Simulation summary

Al3GaPt4Sr2 (space group P-4m2), neutral Pt-on-Al antisite (4-fold site), 30-atom cell
functional: DFT (r2SCAN)
average DOS within approximately ±0.4 eV of the Fermi level: 0.418 states/eV per atom

indium monotelluride-I, Sn on the In site (4-fold site), 1 in 16
functional: r2SCANh
remark: doubtful
calculated width of the largest electronic gap close to EF: 0.269 eV
calculated energy gap between occupied and unoccupied states: 0.269 eV
total magnetic moment per cell: 1 μ_B
measured: undoped InTe (tetragonal TlSe-type, I4/mcm): band gap 0.4 eV (77 K, scanning tunnelling spectroscopy)

Hf3WAl8 (space group R3m), Pb substituting for Al (site 2 of 4), 1 in 32
functional: PET-MAD-S 1.6 (machine-learned potential)
ΔE_sub: 2.79 eV

GaPt2Si(001) (space group P2_1/m), 12.5 Å film
functional: DFT (r2SCAN)
workfunction: 4.09 eV

zinc-blende GaP (space group F-43m), Se substituting for Ga, 1 in 16
functional: hybrid DFT (HSE06)
calculated energy gap between occupied and unoccupied states: 0.634 eV
total magnetic moment per cell: 1 μ_B
largest on-site spin moment: 0.316 μ_B

V3Ag2 (space group Fmmm)
functional: DFT (PBEsol)
mean atomic volume: 14.5 Å³ per atom

Pd6La2B(0001) (space group R-3m), 20.5 Å film
functional: DFT (r2SCAN)
calculated band gap: 0.00 eV

Ru5TaTi4 (space group P4/mmm)
functional: r2SCAN+SOC
remark: doubtful
average DOS within approximately ±0.2 eV of the Fermi level: 0.405 states/eV per atom

IrTiHf2O8, (010)-oriented film, about 10 Å thick ({110} on the underlying tetragonal axes), with Se for the outermost O
functional: DFT (PBEsol)
workfunction: 5.31 eV

Sc6AsS5 (space group C2/m), (010) surface, 16.5 Å film
functional: BEEF-vdW
workfunction: 3.24 eV

Cd2PbCs2Se4 (space group C2/m)
functional: DFT (r2SCAN)
hole eff. mass (directional harmonic avg.): 1.197 m_e

antiferroelectric sodium cyanide(001), 9.7 Å film
functional: hybrid DFT (HSE06)
average distance from each atom to its closest neighbor: 1.583 Å
separation of the film's two opposite outermost atomic planes: 8.294 Å
shortest nearest-neighbor distance: 1.164 Å

Cu5YLa4(110) (space group P4/mmm), 5.0 Å film
functional: hybrid DFT (HSE06)
calculated band gap: 0.00 eV

Au2InSb (space group P4/mmm)
functional: DFT (PBEsol)
formation energy per atom: -0.10 eV/atom

Sr2HfSnO6 (space group I4/m), (100) surface, 5.7 Å film
functional: DFT (LDA)
IP: 5.38 eV

Pt3Al (space group I4/mcm), Sb substituting for Al, 1 in 8
functional: r2SCAN+rVV10
average DOS within approximately ±0.4 eV of the Fermi level: 0.461 states/eV per atom